Simulation summary

GeI4 (I-42m), at 6 GPa; r²SCAN+D3(BJ); volume 32.4 Å³/atom; vs lab value: GeI4 (Pa-3) at ambient pressure: volume = 42.02 Å³/atom (diffraction)
211 MAX phase AlTi2C, ε_[1-100] = -1%, uniaxial; DFT-HSE06; computed band gap 0.00 eV; vs lab value: unstrained AlTi2C (MAX phase, P63/mmc): band gap = 0 eV (a metal, no gap)
rock-salt NbC (Fm-3m); MACE-MPA-0 (machine-learned potential); longitudinal speed of sound in a polycrystal 8.639 km/s; transverse speed of sound in a polycrystal 4.806 km/s; elastic Debye temperature 707.9 K; vs lab value: Debye temperature = 761 K (calorimetric, per gram-atom basis, average or preferred value, low-temperature heat capacity)
tetragonal Au2Pd4PtNi (#139); EAM (force field); elastic constant C44 66.02 GPa; Poisson's ratio (Hill average) 0.377; longitudinal speed of sound in a polycrystal 4.050 km/s; transverse speed of sound in a polycrystal 1.801 km/s; elastic Debye temperature 246.1 K
SiSn (P63mc); GW (G0W0@PBE); computed smallest direct gap 0.572 eV
orthorhombic Fe5SbAs3 (#44), [001], [100] shear strain component = +6.75%; PET-OMat-S (machine-learned potential); energy relative to the unstrained cell 13.73 meV/atom; shear stress 4.505 GPa
Cd3Be2Se4Te (Imm2); PBE0-1/3; computed band gap 2.76 eV
rhombohedral Ir4AgPt2Ru (#166); PBEsol+DMFT; largest lasting moment of a d shell in the paramagnet 1.208 μB; largest instantaneous moment of a d shell 1.883 μB
trigonal Co2Ni5SiGe3 (#156), [1-100], [11-20] shear strain component = +5.4%; DFT-r2SCAN; mean distance to the nearest neighbour 2.304 Å; shortest distance from Co to its first shell of neighbours 2.237 Å; longest distance from Co to its first shell of neighbours 2.694 Å
rhombohedral SnIn2Cu4Ca (#166); DFT-PBEsol; bulk modulus 58 GPa
trigonal HfWS2Te2 (#164); DFT (LDA) (remark: doubtful: it includes the strain energy of another functional's geometry); formation energy -0.68 eV/atom
tetragonal Cu2Ni5Ti (#139), (001)-plane biaxial strain: +0.8%; r²SCAN+rVV10; energy relative to the unstrained cell 0.684 meV/atom; mean in-plane stress, positive in tension 1.244 GPa
CdB2C8N8 (P-3m1); DFT (LDA); mean electron effective mass 1.51 m_e
orthorhombic Zr2SnBaO6 (#38); MACE-MPA-0 (machine-learned potential) (remark: without LO-TO splitting); highest zone-center phonon frequency 693 cm-1
tetragonal ordered PbMgS0.5Se1.5 (#99); DFT-PBEsol; mean electron effective mass 0.23 m_e
orthorhombic CoVSi (#62), [100], [010] shear strain component = +5.4%; LAK; density of states within about 0.4 eV of the Fermi level 0.568 states/eV per atom
MgZn3STe3 (R3m); mBJ; hole mass (harmonic mean over directions) 0.400 m_e
orthorhombic lithium trisilicate (#57), ε_[100] = +1.6%, uniaxial; DFT-PBEsol (remark: doubtful); hole mass (harmonic mean over directions) 4.233 m_e
TiReS4 (P-3m1); rev-vdW-DF2; lattice constant a 3.293 Å; lattice constant c 23.57 Å; density 5.436 g/cm³; mean distance to the nearest neighbour 2.412 Å; shortest distance from Ti to its first shell of neighbours 2.416 Å; longest distance from Ti to its first shell of neighbours 2.442 Å
rhombohedral FeCl2F6 (#148), under an applied pressure of 1.5 GPa; r²SCAN+D3(BJ); volume 13.9 Å³/atom
Co7Pd2 (P-31m); EAM (force field); volume 12.2 Å³/atom
monoclinic Sn2HfS4Se2 (#8); HSE06+D3; computed band gap 1.23 eV
tetragonal ordered Cs0.5Rb0.5HCl2 (#97), under an applied pressure of 1 GPa; DFT-PBEsol; computed smallest direct gap 5.556 eV
trigonal IrCdCsCl6 (#149); DFT-HSE06 (remark: doubtful: it includes the strain energy of another functional's geometry); formation energy -1.21 eV/atom